{"formula": "OsAl", "sg": "Pm-3m", "case": "(110) surface, 8.5 Å film", "xc": "DFT (r2SCAN)", "mean distance to the nearest neighbour [Å]": 2.572, "distance between the film's outermost nuclei [Å]": 6.404, "shortest distance between two atoms [Å]": 2.561}
{"formula": "(100)-oriented CuIn2AsS2 surface", "sg": "I-4m2", "case": "4.1-Å-thick slab", "xc": "MACE-MPA-0+D3(BJ) (machine-learned potential)", "surface energy [J/m²]": 0.53}
{"formula": "BiSbSeTe2", "sg": "R3m", "xc": "PET-OMat-S+D3(BJ) (machine-learned potential)", "lowest optical phonon at the zone centre (negative if imaginary) [cm⁻¹]": 20.29}
{"formula": "ordered Hf0.5Ti1.5CN", "sg": "R-3m", "case": "neutral interstitial O (O_i), 32-atom host supercell, chemical potentials taken from the elemental phases", "xc": "SevenNet-0 (machine-learned potential)", "formation energy [eV]": -0.05}
{"formula": "(100)-oriented CuBiS2 surface", "sg": "Fdd2", "case": "7.6-Å-thick slab", "xc": "DFT (r2SCAN)", "ionization energy [eV]": 4.35}
{"formula": "La2AgAs2S", "sg": "C2/m", "xc": "hybrid DFT (HSE06)", "volume [Å³ per atom]": 25.2}
{"formula": "V5Mo4", "sg": "I4/mmm", "case": "(110) surface, 6.4 Å film", "xc": "DFT (r2SCAN)", "mean distance to the nearest neighbour [Å]": 2.588, "distance between the film's outermost nuclei [Å]": 4.379, "shortest distance between two atoms [Å]": 2.581}
{"formula": "Hf3RhPd2Al3", "sg": "P-62m", "xc": "DFT (r2SCAN)", "formation energy [eV per atom]": -0.81}
{"formula": "Hf2NbGa", "sg": "P4/mmm", "xc": "DFT (PBEsol)", "elastic constant C13 [GPa]": 98.20, "elastic constant C33 [GPa]": 168.9, "elastic constant C44 [GPa]": 69.12, "Poisson's ratio (Hill average)": 0.336, "longitudinal speed of sound in a polycrystal [km/s]": 4.077, "transverse speed of sound in a polycrystal [km/s]": 2.027}
{"formula": "InGaAsSb", "sg": "P2221", "case": "(110) surface, 13.0 Å film", "xc": "DFT (PBEsol)", "electron affinity [eV]": 4.13}
{"formula": "In3Te2", "sg": "R-3m", "xc": "DFT (PBEsol)", "elastic constant C33 [GPa]": 55.37, "elastic constant C44 [GPa]": 28.92, "Poisson's ratio (Hill average)": 0.277, "longitudinal speed of sound in a polycrystal [km/s]": 3.055, "transverse speed of sound in a polycrystal [km/s]": 1.698, "elastic Debye temperature [K]": 181.8}
{"formula": "(010)-oriented TaNi4Ga surface", "sg": "C2/m", "case": "11.7-Å-thick slab", "xc": "DFT (r2SCAN)", "mean distance to the nearest neighbour [Å]": 2.502, "distance between the film's outermost nuclei [Å]": 10.29, "shortest distance between two atoms [Å]": 2.466}
{"formula": "Zr3B4", "sg": "Immm", "case": "(100) surface, 8.0 Å film", "xc": "SOGGA", "remark": "doubtful: it includes the strain energy of another functional's geometry", "surface energy [J/m²]": 3.25}
{"formula": "Zr2TiAl", "sg": "Fm-3m", "case": "(110) surface, 4.8 Å film", "xc": "MACE-MPA-0 (machine-learned potential)", "surface energy [J/m²]": 1.45}
{"formula": "CaZn2", "sg": "P63/mmc", "case": "neutral Zn vacancy (12-fold site), 36-atom cell, Zn-rich", "xc": "vdW-DF2", "remark": "doubtful: it includes the strain energy of another functional's geometry", "formation energy [eV]": 1.29}
{"formula": "Pt2Cu5Ge", "sg": "Pbam", "case": "Pd replacing Pt (Pd_Pt), 1/8 substitution", "xc": "MS-PBEl", "density of states within about 0.4 eV of the Fermi level [states/eV per atom]": 0.324}
{"formula": "(001)-oriented SbP5 surface", "sg": "P21/m", "case": "16.3-Å-thick slab", "xc": "DFT (PBEsol)", "surface energy [J/m²]": 0.47}
{"formula": "Sc2CuAl", "sg": "P4/mmm", "case": "neutral Cu vacancy (V_Cu), periodic cell with 32 atoms", "xc": "DFT (r2SCAN)", "density of states within about 0.4 eV of the Fermi level [states/eV per atom]": 0.682}
{"formula": "AgP2BiSe6", "sg": "R-3", "case": "2D form, 1-layer", "xc": "HSE06@PBE", "calculated smallest direct gap [eV]": 2.467, "experimental value": "bulk AgP2BiSe6 (R-3): smallest direct gap = 1.67 eV (20 K, micro-thermoreflectance)"}
{"formula": "(10-10)-oriented Y3NiIn3Sn2 surface", "sg": "P-62m", "case": "13.0-Å-thick slab", "xc": "SevenNet-0 (machine-learned potential)", "surface energy [J/m²]": 0.75}
{"formula": "(010)-oriented Sr2AgGe2 surface", "sg": "C2/m", "case": "9.3-Å-thick slab", "xc": "DFT (r2SCAN)", "work function [eV]": 2.88}
{"formula": "ordered Mg0.5Zn0.5GeP2", "sg": "I-4", "xc": "DFT (PBEsol)", "hole mass (harmonic mean over directions) [m_e]": 0.228, "shear modulus (Hill average) [GPa]": 38.67, "Young's modulus (Hill average) [GPa]": 99.11, "elastic constant C11 [GPa]": 111.9, "elastic constant C12 [GPa]": 56.37, "elastic constant C13 [GPa]": 59.24}
{"formula": "GaAl2B2N5", "sg": "Imm2", "case": "(010) surface, 21.4 Å film", "xc": "MACE-MPA-0 (machine-learned potential)", "surface energy [J/m²]": 2.44}
{"formula": "Ta4Al2CN", "sg": "P-3m1", "case": "neutral interstitial O (O_i), periodic cell with 32 atoms", "xc": "r2SCAN+D3(BJ)", "density of states within about 0.4 eV of the Fermi level [states/eV per atom]": 0.286}
{"formula": "(11-20)-oriented KBrF6 surface", "sg": "R-3m", "case": "3.8-Å-thick slab", "xc": "DFT (r2SCAN)", "electron affinity [eV]": 4.50}
{"formula": "Zr5TaSb2", "sg": "C2/c", "xc": "DFT (r2SCAN)", "lattice constant a [Å]": 12.59, "lattice constant b [Å]": 11.25, "lattice constant c [Å]": 5.654}
{"formula": "(11-20)-oriented ZrNiGe surface", "sg": "P63mc", "case": "6.1-Å-thick slab", "xc": "DFT (r2SCAN)", "work function [eV]": 4.36}
{"formula": "LaYTa2O8", "sg": "C2", "case": "Zr substituting for Ta (site 1 of 2), 1 in 4", "xc": "SCAN", "remark": "doubtful: it includes the strain energy of another functional's geometry", "substitution energy [eV]": 1.29}
{"formula": "Ga4N3P", "case": "thin film exposing the (11-20) face, approximately 8 Å thick, indexed in the ordered unit cell, with Sb on the outermost P sites", "xc": "DFT (r2SCAN)", "electron affinity [eV]": 4.10}
{"formula": "L12 NbCo3", "sg": "Pm-3m", "xc": "PET-OMat-S (machine-learned potential)", "volume [Å³ per atom]": 12.1}
{"formula": "Ag3Cu2Al3", "sg": "R3m", "xc": "hybrid DFT (HSE06)", "calculated band gap [eV]": 0.00}
{"formula": "Ba2Pt6GaAs", "sg": "R-3m", "case": "(11-20) surface, 10.0 Å film", "xc": "BEEF-vdW", "remark": "doubtful: it includes the strain energy of another functional's geometry", "surface energy [J/m²]": 0.87}